First-principles data

Q: What does r²SCAN give for tetragonal Ti2ZnIn (space group P4/mmm, #123) (remark: without LO-TO splitting)?
A: The highest phonon wavenumber at q = 0 (without LO–TO splitting) is 285 cm⁻¹.

Task: estimate the r²SCAN result for tetragonal Zn3TeN4 (space group I-42m, #121) (remark: without LO-TO splitting).
Answer: highest phonon wavenumber at q = 0 (without LO–TO splitting) 680 cm⁻¹

Q: What does r²SCAN give for chalcopyrite CdSnP2 (space group I-42d, #122) (+6.75% shear strain between [001] and [100]) (remark: without LO-TO splitting)?
A: The highest phonon wavenumber at q = 0 (without LO–TO splitting) is 347 cm⁻¹.

Q: What does vdW-DF-cx give for CaAlF6 (space group Fm-3m) (+1.5% uniaxial strain along [111]) (remark: without LO-TO splitting)?
A: The highest phonon wavenumber at q = 0 (without LO–TO splitting) is 584 cm⁻¹.

Q: What does HISS give for ScZrN2 (space group P4/mmm) (remark: without LO-TO splitting)?
A: The highest phonon wavenumber at q = 0 (without LO–TO splitting) is 539 cm⁻¹.

Task: estimate the PBE0+SOC result for HgPbS2 (space group P-4m2) (at 1 GPa) (remark: without LO-TO splitting).
Answer: highest phonon wavenumber at q = 0 (without LO–TO splitting) 266 cm⁻¹

Q: What does PET-OMAD-S+D3(BJ) (machine-learned potential) give for triclinic PdS2Cl6 (space group P-1, #2) (at 4 GPa) (remark: doubtful: it relaxed to a cell whose proportions differ from the given one's by over 8%; without LO-TO splitting)?
A: The highest phonon wavenumber at q = 0 (without LO–TO splitting) is 498 cm⁻¹.

Task: estimate the PBEsol result for orthorhombic TaTi3C2Si2 (space group Pmm2, #25) (remark: without LO-TO splitting).
Answer: highest phonon wavenumber at q = 0 (without LO–TO splitting) 702 cm⁻¹

Task: estimate the r²SCAN result for cubic PtPd3 (space group Pm-3m, #221) (on the lattice of PtNi3) (remark: without LO-TO splitting).
Answer: highest phonon wavenumber at q = 0 (without LO–TO splitting) 358 cm⁻¹

Q: What does HSE06 give for trigonal SrMgAu2Si2 (space group P-3m1, #164) (remark: without LO-TO splitting)?
A: The highest phonon wavenumber at q = 0 (without LO–TO splitting) is 279 cm⁻¹.

Q: What does PET-MAD-S 1.6 (machine-learned potential) give for rhombohedral InGa2AlSb4 (space group R3m, #160) (remark: without LO-TO splitting)?
A: The highest phonon wavenumber at q = 0 (without LO–TO splitting) is 317 cm⁻¹.

Q: What does PBEsol give for tetragonal CaMgSb (space group I4/mmm, #139) (remark: without LO-TO splitting)?
A: The highest phonon wavenumber at q = 0 (without LO–TO splitting) is 246 cm⁻¹.

Q: What does r²SCAN give for InGa3As2Sb2 (space group R3m) (remark: without LO-TO splitting)?
A: The highest phonon wavenumber at q = 0 (without LO–TO splitting) is 254 cm⁻¹.

Task: estimate the r²SCAN result for MgAsO3 (space group R-3) (remark: without LO-TO splitting).
Answer: highest phonon wavenumber at q = 0 (without LO–TO splitting) 690 cm⁻¹

Q: What does PET-OMAD-S (machine-learned potential) give for monoclinic Ti4GaSn (space group C2/m, #12) (remark: without LO-TO splitting)?
A: The highest phonon wavenumber at q = 0 (without LO–TO splitting) is 281 cm⁻¹.

Q: What does PET-OMat-S (machine-learned potential) give for orthorhombic SnGeSi2O8 (space group Immm, #71) (remark: without LO-TO splitting)?
A: The highest phonon wavenumber at q = 0 (without LO–TO splitting) is 849 cm⁻¹.

Task: estimate the SevenNet-l3i5 (machine-learned potential) result for orthorhombic ZnAg2SiS4 (space group Pmn2_1, #31) (remark: without LO-TO splitting).
Answer: highest phonon wavenumber at q = 0 (without LO–TO splitting) 494 cm⁻¹

Q: What does PBEsol+D3(BJ) give for orthorhombic InS (space group Fmm2, #42) (remark: without LO-TO splitting)?
A: The highest phonon wavenumber at q = 0 (without LO–TO splitting) is 301 cm⁻¹.
Measurements on InS (Pnnm) find a highest zone-centre phonon of 317.6 cm⁻¹ (single crystal, 300 K, Raman scattering).

Q: What does SG4 give for ZnLa3O (space group Pm-3m) (on the lattice of MgLa3O) (remark: without LO-TO splitting)?
A: The highest phonon wavenumber at q = 0 (without LO–TO splitting) is 344 cm⁻¹.

Task: estimate the r²SCAN result for rhombohedral LuScB2O6 (space group R-3, #148) (remark: without LO-TO splitting).
Answer: highest phonon wavenumber at q = 0 (without LO–TO splitting) 1242 cm⁻¹

Q: What does PBEsol give for monoclinic BaSrMgB2S6 (space group Cm, #8) (+2% biaxial strain in the (100) plane, other dimensions held) (remark: without LO-TO splitting)?
A: The highest phonon wavenumber at q = 0 (without LO–TO splitting) is 846 cm⁻¹.

Q: What does LDA give for BeZn3S4 (space group P-43m) (+1.6% uniaxial strain along [001], other dimensions held) (remark: without LO-TO splitting)?
A: The highest phonon wavenumber at q = 0 (without LO–TO splitting) is 508 cm⁻¹.

Task: estimate the LDA result for tetragonal CdSn3Se4 (space group P4/mmm, #123) (remark: without LO-TO splitting).
Answer: highest phonon wavenumber at q = 0 (without LO–TO splitting) 149 cm⁻¹

Task: estimate the PBEsol result for MgAg2GeSe4 (space group I-4) (+0.8% uniaxial strain along [100]) (remark: without LO-TO splitting).
Answer: highest phonon wavenumber at q = 0 (without LO–TO splitting) 276 cm⁻¹